Calculated properties

PBEsol gives ordered Hf0.5Zr0.5Ni2 [F-43m] a mean density of states in a window of roughly ±0.4 eV centred on E_F of 0.908 states/eV per atom. HSE06 gives the (10-10) Mn2ZnC surface [P6_3/mmc] (9.7 Å film) an electron work function of 3.43 eV. PBEsol predicts that InGa4N2As3 [R3m] has a volume per atom of 18.8 Å³/atom. r2SCAN predicts that ScPd2In7 [I4/mmm] has a heat of formation of -0.47 eV/atom. rev-vdW-DF2 gives the (100) HfRhAl surface [Pnma] (12.6 Å film) a mean density of states in a window of roughly ±0.2 eV centred on E_F of 0.529 states/eV per atom. PET-OMat-S+D3(BJ) (machine-learned potential) predicts that potassium orthovanadate (K3VO4) [I-42m] has a volume per atom of 20.3 Å³/atom. Experiment gives K3VO4 (I-42m) a volume of 17.82 Å³/atom (diffraction). r2SCAN predicts that the neutral zirconium vacancy (site 1 of 2) in Zr6Pb2O [P4/mnc] (36-atom cell, from the pure elements) has an E_f of 1.37 eV. r2SCAN predicts that ordered RbTl2Ta0.5Nb0.5Se4 [P-42m] has a m_h* (harmonic average over directions) of 0.598 m_0 and a median ħω of optical transitions of 4.610 eV. HSE06 predicts that PtCuZn3 [C2/c] has a mean density of states in a window of roughly ±0.4 eV centred on E_F of 0.238 states/eV per atom. TM gives Al6N4AsP [Cm] a heat of formation of -0.98 eV/atom. PBEsol predicts that phosphorus on the oxygen site (site 1 of 3) in BaGaTaO5 [C2/c] (1 in 20) has a total spin moment per cell of 1 Bohr magnetons and a largest single-site spin moment (m_max) of 0.477 Bohr magnetons. r2SCAN predicts that Ru4NiPt3Al8 [I4/mmm] has a mean density of states in a window of roughly ±0.4 eV centred on E_F of 0.191 states/eV per atom and a mixing energy relative to RuPtAl2 and RuNiAl2 in the P4/mmm structure of -0.256 meV atom⁻¹. PET-MAD-S 1.6 (machine-learned potential) predicts that RbK3Cl8 [P1] has a VRH shear modulus G of 5.83 GPa, a Young's modulus E in the Hill approximation of 15.23 GPa, a highest Γ-point phonon frequency of the simulation cell of 396.2 cm^-1, a mixing energy relative to KCl2 and RbCl2 in the C2/m structure of 3.100 meV atom⁻¹, a ν (Hill average) of 0.307 and an aggregate compressional wave velocity V_P of 3.204 km s⁻¹. LDA gives an atomically thin sheet of ZrSn2S2Se4 [Cm] (2 layers) (remark: doubtful) an ionisation energy of 6.22 eV. MACE-MPA-0 (machine-learned potential) predicts that HfTiGe [P-62m] has a volume per atom of 17.6 Å³/atom. PET-MAD-S 1.6 (machine-learned potential) gives Li2PbF6 [P-31m] a VRH shear modulus G of 36.56 GPa, a Young's modulus E in the Hill approximation of 91.39 GPa, a C11 of 99.15 GPa, a C12 of 32.48 GPa, a C13 of 44.68 GPa and a C33 of 109.1 GPa. LDA gives AlGa4N3As2 [P1] (remark: doubtful) a m_h* (harmonic average over directions) of 1.242 m_0. PBEsol gives ordered Mg0.2Cd0.8Se0.2Te0.8 [Cm] a volume per atom of 32.7 Å³/atom. r2SCAN gives silicon on the antimony site in Cs2SnSb2 [C2/c] (1 in 12) an energy of substitution of 1.67 eV. PBEsol predicts that tantalum on the indium site in hexagonal indium nitride (1 in 18) has a computed electronic gap between occupied and empty levels of 0.000 eV. HSE06 gives a neutral S vacancy in CaAl2S2Se2 [Cccm] (56-atom cell) a computed largest energy gap near the Fermi level of 3.079 eV and a computed electronic gap between occupied and empty levels of 3.079 eV. r2SCAN predicts that the neutral gallium vacancy in ordered Sc3In0.5Ga0.5 [P4/mmm] (32-atom cell) (remark: doubtful: the average over energy may be far from the value at the Fermi level itself, and can even change the other way) has a mean density of states in a window of roughly ±0.4 eV centred on E_F of 1.417 states/eV per atom. r2SCAN predicts that H substituting for N in MoN [P3m1] (1 in 18) has an energy of substitution of 0.26 eV. PBEsol gives gallium on the tin site in SnGe5SeTe5 [P1] (1 in 4) a computed largest energy gap near the Fermi level of 0.334 eV and a computed electronic gap between occupied and empty levels of 0.000 eV.